First-principles data

Compound; Symmetry; System; Method; Volume per atom [Å³/atom]; expt.
CaLa2HfO6; R-3; -; MS2; 14.5; -
rhombohedral Pb2Sn2HgS5; R3m; -; MACE-MPA-0 (machine-learned potential); 25.2; -
monoclinic C10H8Br2Fe; P21; at 3 GPa; PET-OMat-S+D3(BJ) (machine-learned potential); 9.6; C10H8Br2Fe (P21) at ambient pressure: volume = 11.53 Å³/atom (100 K, diffraction)
hexagonal ordered Ta0.5Nb0.5Ir3; P-6m2; +1.5% biaxial strain in the (0001) plane; r2SCAN; 15.2; -